HSE06 gives P substituting for O (site 2 of 3) in Sr3Hf2O7 (Ccce) (1 in 14) a calculated largest Eg near the Fermi energy of 3.805 eV and a calculated gap between the highest occupied and lowest unoccupied levels of 0.000 eV.
HSE06 gives a substitutional polonium impurity at the sulfur site (Po(S)) in a sheet of ordered ReS0.5Se0.5Te (site fraction 1/6) (remark: doubtful: the cell isn't fully relaxed) a calculated largest Eg near the Fermi energy of 1.728 eV and a calculated gap between the highest occupied and lowest unoccupied levels of 1.728 eV.
revPBE0 gives a substitutional lutetium impurity at the antimony site in SnSb2Te4 (R-3m, #166) (1 out of 8) a calculated largest Eg near the Fermi energy of 1.296 eV and a calculated gap between the highest occupied and lowest unoccupied levels of 1.296 eV.
DD-PBE0 gives a substitutional gallium impurity at the indium site (Ga(In)) (6-fold site) in brownmillerite barium indate (site fraction 1/8) a calculated largest Eg near the Fermi energy of 2.812 eV and a calculated gap between the highest occupied and lowest unoccupied levels of 2.812 eV. When Ba2In2O5 (Ima2) is measured, the optical gap is 2.94 eV (at an unstated temperature, by diffuse reflectance spectroscopy, on a polycrystal).
HSE06 predicts that ordered In0.8Ga0.2P0.4As0.6 (No. 1) has a calculated largest Eg near the Fermi energy of 0.742 eV and a calculated gap between the highest occupied and lowest unoccupied levels of 0.742 eV.
HISS predicts that a substitutional platinum impurity at the silicon site (Pt(Si)) in β-silicon nitride (No. 176) (site fraction 1/18) (remark: doubtful) has a calculated largest Eg near the Fermi energy of 2.252 eV. Measurements on undoped Si3N4 (amorphous) find a band gap of 4.8 eV (photoelectron spectroscopy).
sX-LDA gives NO3Br (bromine nitrate) (No. 19) a calculated largest Eg near the Fermi energy of 3.633 eV and a calculated gap between the highest occupied and lowest unoccupied levels of 3.633 eV.
HSE06+D3(BJ) predicts that SbSe11Cl6 (No. 8) (long dopant–dopant distance) (remark: doubtful: the cells may differ in a second way, such as a distortion that only some of them made, so their differences needn't come from the stated change) has a calculated largest Eg near the Fermi energy of 0.996 eV and a calculated gap between the highest occupied and lowest unoccupied levels of 0.996 eV.
DSH predicts that RbScTl2I6 (No. 146) has a calculated largest Eg near the Fermi energy of 4.476 eV and a calculated gap between the highest occupied and lowest unoccupied levels of 4.476 eV.
DD-RSH-CAM predicts that In2SnS5 (No. 1) has a calculated largest Eg near the Fermi energy of 3.206 eV and a calculated gap between the highest occupied and lowest unoccupied levels of 3.206 eV.
LDA+U gives a substitutional iron impurity at the platinum site (Fe(Pt)) in SnPtO4 (No. 109) (25% Fe-doped) (remark: doubtful: the moment doesn't fit the electron count, so bands are partly filled on this k-mesh) a calculated largest Eg near the Fermi energy of 0.649 eV and a calculated gap between the highest occupied and lowest unoccupied levels of 0.000 eV.
rVV10+SOC predicts that a neutral missing selenium atom (v(Se)) (next to 1 Bi and 2 In) in Bi2InSe4Cl (No. 12) (24-atom host supercell) (remark: doubtful) has a calculated largest Eg near the Fermi energy of 0.683 eV and a calculated gap between the highest occupied and lowest unoccupied levels of 0.000 eV.
vdW-DF2 gives a substitutional tin impurity at the antimony site (Sn(Sb)) in LiTl2SbCl6 (No. 12) (site fraction 1/4) a calculated largest Eg near the Fermi energy of 1.946 eV and a calculated gap between the highest occupied and lowest unoccupied levels of 0.093 eV.
M05 gives In2Ga3P3Sb2 (Cm) (remark: doubtful) a calculated largest Eg near the Fermi energy of 0.499 eV and a calculated gap between the highest occupied and lowest unoccupied levels of 0.499 eV.
HSE06 gives a neutral missing phosphorus atom (v(P)) (site 3 of 7) in Ga4Al4NP7 (No. 8) (32-atom host supercell) (remark: doubtful) a calculated largest Eg near the Fermi energy of 0.793 eV, a total spin moment per cell of 0.000 μ_B and a maximum site-projected spin moment of 0.000 μ_B.
GW (G₀W₀@r2SCAN) predicts that a neutral interstitial hydrogen atom (H(i)) in SrSnP2O8 (No. 147) (36-atom host supercell) has a calculated largest Eg near the Fermi energy of 2.979 eV and a calculated gap between the highest occupied and lowest unoccupied levels of 2.430 eV. Measurements on undoped SrSnP2O8 (phase not stated) find an optical gap of 3.76 eV (UV absorption edge, UV-Vis absorption).
RS-DDH gives alpha-nickel molybdate a calculated largest Eg near the Fermi energy of 3.676 eV, a calculated gap between the highest occupied and lowest unoccupied levels of 3.676 eV and a maximum site-projected spin moment of 1.706 μ_B. Experiment gives it an optical gap of 2.81 eV (powder, UV-Vis diffuse reflectance) and an ordered moment of 1.62 μB (for Ni, 1.5 K, neutron powder diffraction).
LDA predicts that Li2MoOF5 (No. 8) has a calculated largest Eg near the Fermi energy of 3.424 eV and a calculated gap between the highest occupied and lowest unoccupied levels of 0.761 eV.
PBEsol predicts that a substitutional yttrium impurity at the barium site (Y(Ba)) in BaTiO3 (barium titanium oxide) (No. 38) (site fraction 1/8) has a calculated largest Eg near the Fermi energy of 2.101 eV and a calculated gap between the highest occupied and lowest unoccupied levels of 0.000 eV. Measurements on undoped BaTiO3 (tetragonal, P4mm) find a band gap of 3.3 eV.
PBEsol gives a neutral missing calcium atom (v(Ca)) in beta-CaB2H8 (No. 84) (44-atom host supercell) a calculated largest Eg near the Fermi energy of 3.170 eV and a calculated gap between the highest occupied and lowest unoccupied levels of 0.376 eV.
r2SCAN+D3(BJ) gives ZnMoO4 (zinc molybdate) (No. 13) a calculated largest Eg near the Fermi energy of 2.515 eV and a calculated gap between the highest occupied and lowest unoccupied levels of 2.515 eV. In experiments on it, the band gap is 3.22 eV (wolframite).
vdW-DF-cx gives a substitutional potassium impurity at the strontium site (K(Sr)) in SrGa2S4 (strontium thiogallate) (No. 66) (site fraction 1/4) a calculated largest Eg near the Fermi energy of 2.740 eV and a calculated gap between the highest occupied and lowest unoccupied levels of 0.000 eV. In the lab, undoped SrGa2S4 (orthorhombic, Fddd) shows a band gap of 4.4 eV.
HSE06 gives Cr substituting for Si (site 5 of 5) in 15R-SiC (R3m) (1 in 35) a calculated largest Eg near the Fermi energy of 2.594 eV, a calculated gap between the highest occupied and lowest unoccupied levels of 2.594 eV, a total spin moment per cell of 2 μ_B and a maximum site-projected spin moment of 1.946 μ_B. Experimentally, undoped SiC (15R, R3m) has a band gap of 3.0 eV (indirect).
RS-DDH gives a substitutional ruthenium impurity at the silver site (Ru(Ag)) in chalcopyrite silver aluminium telluride (10% Ru-doped) a calculated largest Eg near the Fermi energy of 1.602 eV, a calculated gap between the highest occupied and lowest unoccupied levels of 1.602 eV, a total spin moment per cell of 3 μ_B and a maximum site-projected spin moment of 2.104 μ_B. Experimentally, undoped AgAlTe2 (I-42d) has a band gap of 2.27 eV (300 K, room-temperature measurement quoted from Tell et al.).